Calculated properties

Within GLLB-SC, Cs2AgBiCl6 double perovskite (Fm-3m) (-2.25% biaxial strain in the (001) plane, other dimensions held) is found to have a direction-averaged hole mass mh (harmonic mean) of 0.450 m₀.
chalcopyrite CuBSe2 (I-42d) (-4.5% biaxial strain in the (001) plane) was studied in r²SCAN, where its strong-absorption edge at α = 10 × 10⁴ cm⁻¹ equals 2.661 eV, its reflectance (589 nm) equals 30.83 %, its 589 nm refractive index equals 3.497, its optical constant k at λ = 589 nm equals 0.000, its 193 nm refractive index equals 2.733 and its optical constant k at λ = 193 nm equals 1.679.
Within r²SCAN, InFeIr2 (Fm-3m) is found to have a largest single-site spin moment (m_max) of 3.412 μ_B.
In the lab, C10H7N3 (P-1) shows a volume of 10.56 Å³/atom (293 K, diffraction). C10H7N3 (P-1) was studied in rVV10, where its volume per atom equals 10.0 Å^3/atom.
Within rMS-RPBEl, Ta4TiNbFe2 (P4/mmm) is found to have a magnetic moment per atom of 0.11 Bohr magnetons per atom.
Within PET-OMat-S (machine-learned potential), CuNi5Al2 (I4/mmm) (remark: without LO-TO splitting) is found to have a top zone-centre optical mode of 342 cm⁻¹.
NiVF6 (R-3) was studied in CHGNet 0.3.0 (machine-learned potential) (remark: not the ground state), where its shear modulus (VRH average) equals 11.02 GPa, its VRH Young's modulus equals 28.14 GPa, its elastic stiffness constant C11 equals 38.31 GPa, its elastic stiffness constant C12 equals -0.19 GPa, its elastic stiffness constant C13 equals 20.09 GPa and its elastic stiffness constant C33 equals 49.48 GPa.
Within TASK, Sr2NiTaO6 (Fm-3m) is found to have a density of states N(E) averaged over approximately EF ± 0.2 eV of 0.135 states/eV per atom, a spin polarization P close to the Fermi level of 99.81 % and a largest single-site spin moment (m_max) of 1.001 μ_B.